First-principles data

## LaYAl2O6 (Imm2, #44), uniaxial [100] strain of +0.8%
r2SCAN results
longest Al–neighbour distance in the first coordination sphere: 1.919 Å
mean transverse strain ε_trans: -0.167 %

## CsHgAlF6 (P312)
OFR2 results
average volume per atom: 19 A^3/atom

## Sc2MnRh3 (P-3m1, #164)
SCAN results
magnetic moment: 0.8 μB/atom

## ordered Si1.5Ge0.5C (Cm, #8), (001) biaxial strain, ε = +1.5%
PBEsol results
unit cell dimension a: 17.64 Å
lattice constant b: 3.281 Å
lattice constant c: 5.869 Å
ρ_calc: 3.738 g/cm^3
mean nearest-neighbour (NN) spacing: 1.983 Å
shortest C–X distance (X in the first shell): 1.887 Å

## La2Y3LuO9 (P3m1, #156), uniaxial [0001] strain of -2.4%
PBEsol results
average volume per atom: 14 A^3/atom

## ordered Cd0.5Zn0.5S0.25Se0.75 (P3m1, #156)
HSE06 results
calculated minimum direct band gap: 1.967 eV

## Ba3SrNb2O9 (P-3m1), +2.25% shear strain between [0001] and [11-20]
HSE06 results
calculated band gap: 4.4 eV

## Ag7Al (I4/mmm, #139)
HSE06 results
remark: doubtful: it includes the strain energy of another functional's geometry
ΔEf: 0.0 eV atom⁻¹

## AuPF6 (Fm-3m, #225), using the AuAsF6 cell parameters
HSE06 results
calculated minimum direct band gap: 3.468 eV

## C18H16N2O4 (P-1, #2), (100) biaxial strain, ε = -2%
rVV10 results
average volume per atom: 9 A^3/atom
expt.: unstrained C18H16N2O4 (P-1): volume = 9.92 Å³/atom (293 K, diffraction)

## Sr2CaBi2 (Cmc21), +1% biaxial strain in the (001) plane
PBEsol results
E_strain: 0.927 meV per atom
average in-plane normal stress (+ tensile, − compressive): 0.426 GPa

## Sc2S3 (Fddd)
HLE17 results
remark: doubtful
CBM effective mass: 0.65 m₀